{"formula": "Cd3Zn3C2Te2", "sg": "Cmm2", "xc": "rSCAN", "density of states within about 0.2 eV of the Fermi level [states/eV per atom]": 0.213}
{"formula": "TlTaS3", "sg": "Pnma", "case": "+2.25% uniaxial strain along [100], other dimensions held", "xc": "DFT (r2SCAN)", "mean distance to the nearest neighbour [Å]": 2.513, "shortest distance from S to its first shell of neighbours [Å]": 2.242, "longest distance from S to its first shell of neighbours [Å]": 2.777}
{"formula": "Sr3HfZr2O9", "sg": "Cmmm", "xc": "SevenNet-0 (machine-learned potential)", "volume [Å³/atom]": 15}
{"formula": "PbGa", "sg": "I-4m2", "xc": "DFT-PBE", "volume [Å³/atom]": 26}
{"formula": "high quartz (SiO2)", "case": "+1.2% biaxial strain in the (0001) plane", "experimental value": "unstrained SiO2 (P6222): volume 13.23 Å³/atom (diffraction)", "xc": "non-SCC DFTB (tight binding)", "volume [Å³/atom]": 13}
{"formula": "InGaAs2", "sg": "Pmm2", "xc": "DFT (r2SCAN)", "volume [Å³/atom]": 26}
{"formula": "Ta4N5", "sg": "I4/m", "case": "-2% biaxial strain in the (110) plane", "xc": "DFT-PBE", "density of states within about 0.2 eV of the Fermi level [states/eV per atom]": 0.166}
{"formula": "LuSi2NbO8", "sg": "I-4m2", "xc": "MACE-MPA-0+D3(BJ) (machine-learned potential)", "formation energy [eV/atom]": -3.1}